Calculated properties

Crystal, Space group, Case, Functional, Remark, Result, experiment
MgO, Fm-3m, "+1.5% uniaxial strain along [110], other dimensions held", PBE+D3(BJ), -, harmonic average of the effective mass of holes over crystal directions 0.857 mₑ; E_strained − E_unstrained 1.924 meV atom⁻¹; uniaxial stress (tension positive) 4.894 GPa, -
monoclinic Cd3CuO4, No. 12, -, r²SCAN, -, "near-Fermi-level density of states (DOS, window half-width ≈ 0.2 eV) 0.075 states/eV per atom; DOS spin polarization near EF -92.80 %; largest single-site spin moment (m_max) 0.649 μB", -
hexagonal TiSiO4, No. 187, -, r²SCAN, doubtful, CBM effective mass 6.56 mₑ, -
trigonal GaAl2PAs2, No. 156, -, GGA-PBE, -, cell volume per atom 23 Å³/atom, -
monoclinic Pb2Bi2O5, No. 14, -, GGA-PBE, -, harmonic average of the effective mass of holes over crystal directions 1.192 mₑ, -
monoclinic GeSiN2O, No. 8, -1.5% axial strain in the [100] direction, GGA-PBE, -, theoretical band gap 3.4 eV, -
B1 TiC, -, pressure: 12 GPa, DFT-LDA, -, "near-Fermi-level density of states (DOS, window half-width ≈ 0.2 eV) 0.145 states/eV per atom", -
tetragonal SrAl2PbO6, No. 123, pressure: 16 GPa, PW91, -, "near-Fermi-level density of states (DOS, window half-width ≈ 0.2 eV) 0.503 states/eV per atom", -
orthorhombic SnSi2O6, No. 21, +2.4% axial strain in the [010] direction, MACE-MPA-0 (machine-learned potential), -, cell volume per atom 17 Å³/atom, -
LiAlS2, R3m, -, PBE+D3(BJ), -, theoretical smallest valence-to-conduction band gap at the same k-point 1.664 eV, -
orthorhombic GeSiO4, No. 65, -, PBE+D3(BJ), without LO-TO splitting, highest Γ-point phonon frequency 861 1/cm, -
cubic Mn4N, No. 215, -, GGA-PBE, doubtful, "near-Fermi-level density of states (DOS, window half-width ≈ 0.2 eV) 1.298 states/eV per atom", -
cubic GeBr4, No. 215, -, DFT-LDA, doubtful, harmonic average of the effective mass of holes over crystal directions 2.278 mₑ, -
tetragonal NaMnVF6, No. 102, +0.5% equibiaxial strain in (001), LAK, -, theoretical band gap 0.9 eV, -
Ag2CoGe2O6, Fdd2, -, PBE+U, -, formation enthalpy -1.5 eV per atom, -
cubic Sr2MgBiO6, No. 225, -, r²SCAN, -, softest optical mode frequency at q = 0 (negative if unstable) -127.1 1/cm, -
CsCl-type NiMn, -, -, GGA-PBEsol, -, "near-Fermi-level density of states (DOS, window half-width ≈ 0.2 eV) 0.769 states/eV per atom; Fermi-surface average of vF 3.413 10⁵ m/s; DOS spin polarization near EF -64.66 %; G_VRH 45.05 GPa; Young's modulus (Voigt–Reuss–Hill average) 124.4 GPa; largest single-site spin moment (m_max) 3.429 μB", -
hexagonal NaBr, No. 194, input structure in space group P-62m, revPBE, -, G_VRH 8.67 GPa; Young's modulus (Voigt–Reuss–Hill average) 22.14 GPa; E − E(CsCl-type) -91.03 meV atom⁻¹; Hill-averaged Poisson ratio 0.278; longitudinal wave velocity of the polycrystalline aggregate 3.154 km/s; polycrystalline transverse sound velocity 1.750 km/s, "NaBr (Fm-3m): Young's modulus 29 GPa, longitudinal speed of sound 3.284 km/s (298 K), transverse speed of sound 1.89 km/s (at 298 K); NaBr (cubic, Fm-3m): Poisson's ratio 0.26 (polycrystal, 293 K); NaBr (rock salt, Fm-3m): shear modulus 11.71 GPa (300 K, Hill average of single-crystal elastic constants, ultrasonic pulse)"
cubic Ti6IrAu, No. 200, -, GGA-PBEsol, -, "near-Fermi-level density of states (DOS, window half-width ≈ 0.2 eV) 1.220 states/eV per atom", -
CdMgSSe, P3m1, at 4 GPa, r²SCAN, -, theoretical smallest valence-to-conduction band gap at the same k-point 2.113 eV, -
trigonal PbSi5C5Sn, No. 156, -, r²SCAN, doubtful, "near-Fermi-level density of states (DOS, window half-width ≈ 0.4 eV) 0.128 states/eV per atom", -
rhombohedral Sb2Se3, -, -, vdW-DF-cx, without LO-TO splitting, highest Γ-point phonon frequency 208 1/cm, "Sb2Se3 (orthorhombic Pbnm, Pnma): highest zone-centre phonon 213.3 cm⁻¹ (single crystal, Raman spectroscopy)"
MnFeSSe, -, "freestanding sheet, -2.4% in-plane uniaxial strain perpendicular to the shortest lattice vector", SevenNet-0 (machine-learned potential), -, E_strained − E_unstrained 1.805 meV atom⁻¹; uniaxial stress as force per unit width (positive for tension) -0.821 N/m, -
monoclinic Nd2Ru3Fe3Si4, No. 10, -, GGA-PBEsol, -, "near-Fermi-level density of states (DOS, window half-width ≈ 0.4 eV) 1.706 states/eV per atom; DOS spin polarization near EF 31.71 %; largest single-site spin moment (m_max) 2.834 μB", -